{"formula": "Sb₂GeO₅", "sg": "Cmc2₁", "xc": "DFT-PBEsol", "⟨ε_∞⟩": 5.246, "orientationally averaged refractive index in the long-wavelength limit": 2.291}
{"formula": "α-RbN₃", "xc": "r²SCAN+D3(BJ)-ATM", "⟨ε_∞⟩": 2.486, "orientationally averaged refractive index in the long-wavelength limit": 1.577, "n_e − n_o": -0.199}
{"formula": "LiIBr₂", "sg": "P6₃/mmc", "xc": "DFT-PBEsol", "remark": "doubtful", "⟨ε_∞⟩": 5.118, "orientationally averaged refractive index in the long-wavelength limit": 2.262}
{"formula": "Ga3BP4", "sg": "R3m", "case": "+2% uniaxial strain along [0001]", "xc": "r²SCAN+D3(BJ)-ATM", "remark": "doubtful", "⟨ε_∞⟩": 9.657, "orientationally averaged refractive index in the long-wavelength limit": 3.107}
{"formula": "AgAuAlAsS₄", "sg": "P1", "xc": "DFT (r2SCAN)", "⟨ε_∞⟩": 7.199, "orientationally averaged refractive index in the long-wavelength limit": 2.683}
{"formula": "BeZn₃SeS₃", "sg": "Pmm2", "xc": "DFT (r2SCAN)", "⟨ε_∞⟩": 5.516, "orientationally averaged refractive index in the long-wavelength limit": 2.349}
{"formula": "zincblende ScN", "observed": "ScN (Fm-3m): electronic permittivity = 8.3 (film, spectroscopic ellipsometry), refractive index = 2.46", "xc": "DFT (r2SCAN)", "⟨ε_∞⟩": 6.062, "orientationally averaged refractive index in the long-wavelength limit": 2.462, "n_e − n_o": 0.000}
{"formula": "Mg3Zn2Se2Te3", "sg": "R3m", "xc": "DFT-PBEsol", "remark": "doubtful", "⟨ε_∞⟩": 6.580, "orientationally averaged refractive index in the long-wavelength limit": 2.565}